Q: What does DFT-PBEsol give for VTaCN [R3m]?
A: The ΔEf is -0.89 eV/atom.

Q: What does DFT (r2SCAN) give for RuVSi [F4̄3m] (constrained to the VNiSi lattice)?
A: The electronic density of states near the Fermi level (within about 0.2 eV) is 1.277 states/eV per atom and the ⟨vF⟩ is 2.686 10⁵ m/s.

Task: estimate the PW91 result for In2AlAs2Sb [I-4m2].
Answer: theoretical VBM–CBM gap 0.00 eV

Task: estimate the PET-MAD-S 1.6 (machine-learned potential) result for Cu [Fm-3m].
Answer: bulk modulus B 132 GPa
As measured, Cu (Fm-3m) has a bulk modulus of 137.3 GPa (fcc, 300 K, resonant ultrasound spectroscopy).

Task: estimate the TPSS result for CrMoN2 [P-3m1] (remark: doubtful).
Answer: electronic density of states near the Fermi level (within about 0.2 eV) 0.671 states/eV per atom and ⟨vF⟩ 4.396 10⁵ m/s

Task: estimate the PET-OMat-S (machine-learned potential) result for Ga₄Al₄Sb₅As₃ [P3m1].
Answer: elastic stiffness coefficient c44 25.49 GPa, isotropic Poisson ratio (VRH) 0.248, Vickers hardness (empirical model) 4.579 GPa, speed of sound (longitudinal, polycrystalline) 4.443 km/s, isotropic aggregate VS 2.572 km/s and Debye temperature ΘD from the average sound velocity 281.1 K

Q: What does MACE-MPA-0 (machine-learned potential) give for NiCo2Sn2 [P3m1]?
A: The wavenumber of the lowest-lying optical phonon at the Brillouin zone centre (negative if imaginary) is 78.06 cm⁻¹.

Task: estimate the PBEsol+D3(BJ)-ATM result for ZnSe [P4/nmm] (biaxial ε∥ = -3%, (001) plane).
Answer: theoretical Eg^dir 1.512 eV
Measurements on unstrained ZnSe (F-43m) find a band gap of 2.7 eV (bulk).

Task: estimate the DFT-PBEsol result for alpha-Li₃N.
Answer: wavenumber of the lowest-lying optical phonon at the Brillouin zone centre (negative if imaginary) -85.08 cm⁻¹

Task: estimate the DFT-PBE result for SnMg₄GeSi₂N₈ [P1] (+0.75% [100] uniaxial strain).
Answer: unit-cell parameter a 5.204 Å, lattice constant b 5.537 Å, c-axis lattice parameter 6.652 Å, ρ 3.958 g/cm³, mean nearest-neighbour distance 1.880 Å and smallest first-neighbour distance of tin 2.034 Å

Q: What does PBE+U give for Na2Li6CrO6 [P63cm]?
A: The unit-cell parameter a is 6.014 Å and the c-axis lattice parameter is 10.52 Å.

Task: estimate the DFT (r2SCAN) result for Si₇C [Amm2].
Answer: average volume per atom 17.4 Å3/atom

Q: What does PW91 give for TaAs [F4̄3m]?
A: The electronic density of states near the Fermi level (within about 0.2 eV) is 1.133 states/eV per atom.

Q: What does DFT-PBE give for a sheet of HgGeSe2 (remark: doubtful)?
A: The E_vac − E_CBM is 5.32 eV.

Q: What does DFT (LDA) give for ZnMgO₂ [Fd3̄m]?
A: The total-energy difference E − E(ordered R3̄m) is 0.320 meV atom⁻¹.

Q: What does SevenNet-l3i5 (machine-learned potential) give for Mn₂CaSb₂ [P3̄m1] (2 GPa)?
A: The average volume per atom is 21.6 Å3/atom.